We ran DFT-r2SCAN on Zr10GeBi6 (space group #162) and found that its resistivity–mean free path product along the worst axis is 40.3 ×10⁻¹⁶ Ω m².

We ran r2SCAN+rVV10 on C8H18Cl2N6O4Pt (space group #2) and found that its NN O–H separation is 0.97 Å, its NN N–H separation is 1.02 Å, its NN C–H separation is 1.09 Å, its NN C–O separation is 1.23 Å, its NN C–N separation is 1.31 Å and its NN Pt–N separation is 2.02 Å.

We ran DFT-r2SCAN on TiTaGaC (space group #187) and found that its unscreened Drude plasma frequency ħω_p is 3.30 eV, its lowest unscreened intraband plasma energy over electric-field directions is 2.57 eV, its position of the lowest plasmon resonance is 20.17 eV, its solar absorptance of an opaque sample is 47 %, its T_lum (film thickness 10 nm) is 27 % and its spectral extent of optical hyperbolicity is 0.00 eV.

When CaTiOsO6 (space group #5) is calculated with DFT-r2SCAN, the cell volume per atom is 12.6 Å³ per atom.

We ran DFT-r2SCAN on Sc3SiC (space group #221) and found that its NN Sc–C separation is 2.21 Å and its NN Sc–Si separation is 3.12 Å.

We ran DFT-r2SCAN on BaCa2Zn2Sn2 (space group #166) and found that its 5p orbital population per Sn atom (occupied states) is 4.2 and its Sn 5p-band center vs. E_F (occupied states) is -2.24 eV.

When MgAm6WO12 (space group #148) is calculated with r2SCAN+U, the Am-site μ_spin magnitude (incl. SOC) is 5.27 Bohr magnetons and the W-site μ_spin magnitude (incl. SOC) is 0.48 Bohr magnetons.

We ran r2SCAN+rVV10 on Ta2WTe4Se2 (space group P3m1) and found that its plasma energy is 1.81 eV, its √⟨v_F²⟩ is 3.42 ×10⁵ m/s, its resistivity–mean free path product (ρλ) is 56.8 ×10⁻¹⁶ Ω m², its minimum unscreened plasma frequency is 0.17 eV, its maximum plasma frequency is 2.21 eV and its resistivity scaling figure of merit ρλ for the best axis is 38.3 ×10⁻¹⁶ Ω m².

When Tb5Mn2O12 (space group #12) is calculated with r2SCAN+U, the local magnetic moment on Mn excluding 4f moments is 2.56 Bohr magnetons.

When NbZn (space group #123) is calculated with DFT-r2SCAN, the principal component of the electric field gradient at the niobium site is 6.62 ×10²¹ V/m², the asymmetry parameter η of the Nb EFG tensor is 0.00, the size of the Nb NMR quadrupolar coupling C_Q is 51.2 MHz, the highest NQR transition frequency for Nb is 8.54 MHz, the principal component of the electric field gradient at the zinc site is -4.81 ×10²¹ V/m² and the asymmetry parameter η of the Zn EFG tensor is 0.00.

We ran DFT-r2SCAN on SrRhAs2 (space group #44) and found that its absorption cross section per unit volume of a small sphere in water from 400 to 700 nm is 13 μm²/μm³ and its absorption cross section per unit volume of a small sphere in water from 700 to 1350 nm is 6.4 μm²/μm³.

We ran r2SCAN+rVV10 on C4H16I4N2O2Pb (space group P21/c) and found that its cell volume per atom is 13.6 Å³ per atom. In experiments on C4H16I4N2O2Pb (P21/c), the volume is 13.91 Å³/atom (173 K, diffraction).

When CaLaRhGa (space group Amm2) is calculated with DFT-r2SCAN, the average Bader charge of Ca is 1.31 e, the average Bader charge of La is 1.22 e, the average Bader charge of Rh is -1.58 e and the average Bader charge of Ga is -0.95 e.

We ran DFT-r2SCAN on NiPdIn4 (space group #140) and found that its plasma energy is 5.81 eV, its √⟨v_F²⟩ is 7.74 ×10⁵ m/s, its resistivity–mean free path product (ρλ) is 12.0 ×10⁻¹⁶ Ω m², its minimum unscreened plasma frequency is 4.94 eV, its maximum plasma frequency is 6.20 eV and its resistivity scaling figure of merit ρλ for the best axis is 11.0 ×10⁻¹⁶ Ω m².

When Li2Nd2Ge3 (space group #63) is calculated with DFT-r2SCAN, the shear modulus is 51.0 GPa, the Young's modulus E is 122 GPa, the Poisson coefficient is 0.19, the mass density is 6.00 g/cm³, the bulk modulus under hydrostatic loading is 66.3 GPa and the universal anisotropy is 0.27.

When Tl3Bi2CrS6 (space group #12) is calculated with r2SCAN+rVV10, the net spin moment is 0.00 μB/atom.

When SnNb4Se8 (space group C2/m) is calculated with r2SCAN+rVV10, the N(E_F) is 0.48 per eV per atom.

We ran r2SCAN+rVV10 on Ag2PbCl6 (space group #15) and found that its principal component of the electric field gradient at the silver site is 6.50 ×10²¹ V/m², its asymmetry parameter η of the Ag EFG tensor is 0.06, its principal component of the electric field gradient at the lead site is -13.3 ×10²¹ V/m² and its asymmetry parameter η of the Pb EFG tensor is 0.52.

When Mg8PtIn2 (space group #71) is calculated with DFT-r2SCAN, the real dielectric function ε_1(633 nm) is -16 and the Im(ε) at 633 nm is 36.

We ran DFT-r2SCAN on La2Ni4AlP3 (space group #115) and found that its resistivity–mean free path product along the worst axis is 28.3 ×10⁻¹⁶ Ω m².

We ran DFT-r2SCAN on Pd5AuAl3 (space group #193) and found that its reflectance at a wavelength of 450 nm is 43 %, its reflectance at a wavelength of 550 nm is 58 %, its reflectance at a wavelength of 633 nm is 66 % and its reflectance at a wavelength of 650 nm is 68 %.

We ran DFT-r2SCAN on BaRhPt (space group #74) and found that its average Bader charge of Ba is 1.18 e, its average Bader charge of Rh is -0.43 e and its average Bader charge of Pt is -0.75 e.

We ran DFT-r2SCAN on ScMgAg2 (space group #225) and found that its reflectance at a wavelength of 450 nm is 49 %, its reflectance at a wavelength of 550 nm is 51 %, its reflectance at a wavelength of 633 nm is 52 % and its reflectance at a wavelength of 650 nm is 53 %.

We ran r2SCAN+rVV10 on Nb4H3S8 (space group #187) and found that its energy separation to the next valence band of the same spin is 0.12 eV.

We ran DFT-r2SCAN on Cs3Ta5O14 (space group P31m) and found that its energy above the convex hull is 122 meV per atom, its energy of cohesion is 6.57 eV atom⁻¹, its mass density is 6.01 g/cm³ and its formation energy with SOC is -2.860 eV atom⁻¹.

We ran DFT-r2SCAN on Ni2BiS (space group #122) and found that its cell volume per atom is 18.0 Å³ per atom.

When Sc3HfIn (space group #11) is calculated with DFT-r2SCAN, the net spin moment is 0.00 μB/atom.

We ran DFT-r2SCAN on LaCu3Al5 (space group #63) and found that its unscreened Drude plasma frequency ħω_p is 3.42 eV, its lowest unscreened intraband plasma energy over electric-field directions is 2.45 eV, its position of the lowest plasmon resonance is 14.09 eV, its LSPR quality factor −ε′/ε″ (λ = 633 nm) is 0.16, its solar absorptance of an opaque sample is 37 % and its T_lum (film thickness 10 nm) is 16 %.

We ran DFT-r2SCAN on Ni2RhPd (space group #47) and found that its 3d orbital population per Ni atom (occupied states) is 8.7, its Ni 3d-band center vs. E_F (occupied states) is -2.15 eV, its 4d orbital population per Rh atom (occupied states) is 8.3, its Rh 4d-band center vs. E_F (occupied states) is -2.95 eV, its 4d orbital population per Pd atom (occupied states) is 9.3 and its Pd 4d-band center vs. E_F (occupied states) is -3.28 eV.

When La2Pt2Te (space group #127) is calculated with r2SCAN+rVV10, the real dielectric function ε_1(633 nm) is -0.18 and the Im(ε) at 633 nm is 17.

We ran r2SCAN+rVV10 shifted to the HSE06 gap on Na3TbBi2Se6 (space group #12) (remark: 4f levels left out) and found that its calculated energy difference ΔE (absorption onset minus band gap) is 0.48 eV, its direct optical absorption onset E_onset at 10 μm⁻¹ is 2.97 eV, its coefficient of direct absorption for 589 nm light is 0.00 per μm and its ideal solar cell efficiency η (thickness L = 0.5 μm, direct absorption) is 5.7 %.

We ran r2SCAN+rVV10 on C14H15Cl2HgN3 (space group #2) and found that its density-of-states mass of conduction electrons is 8.2 m_0, its N_c at 300 K is 5.9e+20 cm⁻³, its spacing of the two lowest CBs is 0.07 eV, its effective mass of a hole (m*_h) is 4.9 m_0, its m_dh* is 4.9 m_0 and its effective density of states in the valence band at 300 K is 2.8e+20 cm⁻³.